First-principles data

formula	space group	system	method	volume [Å³/atom]	experimental value
MgMn₂S₄	Fd3̄m	ε_[110] = -3%, uniaxial	LDA	16.4	-
Ni₃Fe	R3̄m	-	MACE-MPA-0 (machine-learned potential)	11.2	Ni3Fe (Pm-3m): volume = 11.14 Å³/atom (diffraction)
MgScSe2I	I-4m2	at 6 GPa	LDA	25.2	-
NbTiN₂	P4/mmm	-	PBE	10.3	-